DFT results

## trigonal CaRhO6Br [P312]
DFT-HSE06 results
theoretical minimum direct band gap: 2.171 eV

## cubic Cd2Ge [Fm-3m]
HISS results
bulk modulus B: 57 GPa

## orthorhombic MgLuNO [Pmc21], in the unit cell of MgLaNO
DFT-r2SCAN results
remark: without LO-TO splitting
ω_max(Γ): 501 1/cm

## trigonal Pb2GeSe2Te [P3m1]
MACE-MPA-0 (machine-learned potential) results
remark: without LO-TO splitting
ω_max(Γ): 176 1/cm

## trigonal GaB2P3 [P3m1], at a pressure of 8 GPa
vdW-DF3-opt2 results
cell volume per atom: 13.6 Å³ per atom

## tetragonal Mg2NbPd3 [P4/mmm]
DFT-PBEsol results
product of resistivity and electron mean free path in the ab plane: 11.50 10⁻¹⁶ Ω m²
ρ × λ parallel to the c axis: 11.82 10⁻¹⁶ Ω m²
Poisson's ratio from the Hill-averaged bulk and shear moduli: 0.296
polycrystalline longitudinal sound velocity: 5.129 km/s
S-wave velocity of the polycrystalline material: 2.763 km/s
Debye temperature Θ_D from the average sound velocity: 368.2 K

## Ti5Au [Cmmm]
DFT-r2SCAN results
remark: without LO-TO splitting
ω_max(Γ): 278 1/cm

## SrHfF6 [Fm-3m]
SevenNet-l3i5 (machine-learned potential) results
lowest optical phonon frequency at Γ (imaginary shown as negative): -46.45 1/cm

## tetragonal Er2BiS2 [I4/mmm]
DFT (LDA) results
net spin moment: 1.07 μ_B/atom

## NaCu3S2 [P-3m1]
DFT-PBEsol results
remark: without LO-TO splitting
ω_max(Γ): 439 1/cm

## tetragonal W3Cu2 [I4/mmm]
r2SCAN+SOC results
E_f: 0.35 eV/atom

## orthorhombic TaMoAsP [Imm2]
PET-OMat-S (machine-learned potential) results
lowest optical phonon frequency at Γ (imaginary shown as negative): 124.6 1/cm

## hexagonal CaGa2Si2 [P63/mmc]
DFT-r2SCAN results
remark: doubtful
electronic DOS in a window of about ±0.2 eV centered on the Fermi energy: 0.354 states/eV per atom

## trigonal ordered Sc0.5Al0.5N [P3m1], -0.75% strain applied along the [11-20] axis
GW (G₀W₀@r2SCAN) results
theoretical bandgap energy: 4.45 eV

## HfPdAgAl [F-43m], at 10 GPa
r2SCAN+SOC results
electronic DOS in a window of about ±0.2 eV centered on the Fermi energy: 0.357 states/eV per atom
avg. Fermi velocity v_F: 5.433 10⁵ m/s

## cubic Nb6RhGa [Pm-3]
DFT-PBEsol results
Poisson's ratio from the Hill-averaged bulk and shear moduli: 0.314
polycrystalline longitudinal sound velocity: 5.835 km/s
S-wave velocity of the polycrystalline material: 3.040 km/s
Debye temperature Θ_D from the average sound velocity: 396.2 K

## tetragonal Sc2TiZn [P4/mmm]
PET-MAD-S 1.6 (machine-learned potential) results
E_f: -0.13 eV/atom

## rhombohedral Y2ScGaN4 [R3m]
DFT-HSE06 results
theoretical bandgap energy: 1.54 eV

## rhombohedral AgInSe2 [R-3m], -0.75% strain applied along the [1-100] axis
HSEsol results
cell volume per atom: 21.7 Å³ per atom
observed: unstrained AgInSe2 (I-42d): volume 27.27 Å³/atom (diffraction)

## cubic ScTaMo4 [F-43m]
DFT-PBEsol results
bulk modulus B: 211 GPa

## monoclinic Sc4Te3SeS3 [C2]
vdW-DF-cx results
cell volume per atom: 23.7 Å³ per atom

## rhombohedral BaCuGe2 [R-3m]
DFT-r2SCAN results
ρ_calc: 6.275 g/cc
mean NN distance: 2.718 Å
lattice parameter a: 4.145 Å
length of lattice vector c: 18.47 Å
⟨d⟩ from the Cu site to its 6 NNs: 2.521 Å

## orthorhombic ordered Cd0.75Zn0.25Se [Amm2], [010]–[100] shear strain: +1.2%
DFT-HSE06 results
theoretical bandgap energy: 1.56 eV

## NiCu5 [P2/m]
PET-OMat-S (machine-learned potential) results
lowest optical phonon frequency at Γ (imaginary shown as negative): 102.7 1/cm